According to PET-OMat-S (machine-learned potential), MgNiCo4O8 (space group F-43m) has a G_H of 58.46 GPa, a Hill Young's modulus E_H of 159.2 GPa, a stiffness matrix element C11 of 241.9 GPa, a stiffness matrix element C12 of 167.6 GPa, a stiffness matrix element C44 of 79.18 GPa and an isotropic Poisson ratio (VRH) of 0.362.

At the PET-OMat-S (machine-learned potential) level, Pt4GeSi3 (space group Pm) shows a formation energy of -0.61 eV/atom.

At the SevenNet-0 (machine-learned potential) level, HfGeO4 (space group P-421m) (remark: without LO-TO splitting) shows an ω_max(Γ) of 789 cm⁻¹.

According to DFT (PBEsol), IrCoAl2 (space group P4/mmm) (uniaxial strain ε = +1% along [110]) has a DOS within ~0.2 eV of E_F of 0.309 states/eV per atom, a mean carrier speed at the Fermi energy of 4.008 10⁵ m/s, a near-E_F spin polarization of 14.64 %, a largest atomic spin magnetic moment of 0.263 Bohr magnetons, a strain-induced change in total energy of 1.216 meV atom⁻¹ and a uniaxial stress (+ tensile, − compressive) of 3.310 GPa.

At the r2SCAN+D3(BJ) level, ScTaSb2Cl2 (space group P2/m) shows a formation energy of -0.78 eV/atom.

Experimentally, YTaO4 (P2/c) at ambient pressure has a volume of 12.25 Å³/atom (diffraction). At the AM05 level, YTaO4 (space group P-4m2) (at 3 GPa) shows a volume per atom of 11.1 A^3/atom.

According to DFT (PBE), Sr2ZrTiO6 (space group P4/mmm) (remark: doubtful: it includes the strain energy of another functional's geometry) has a formation energy of -3.18 eV/atom.

At the DFT (PBE) level, TaW6Mo (space group P2/m) ((001) in-plane biaxial strain of +2%) shows a DOS within ~0.2 eV of E_F of 0.419 states/eV per atom, a strain-induced change in total energy of 18.66 meV atom⁻¹ and a mean in-plane normal stress in the tension-positive convention of 9.132 GPa.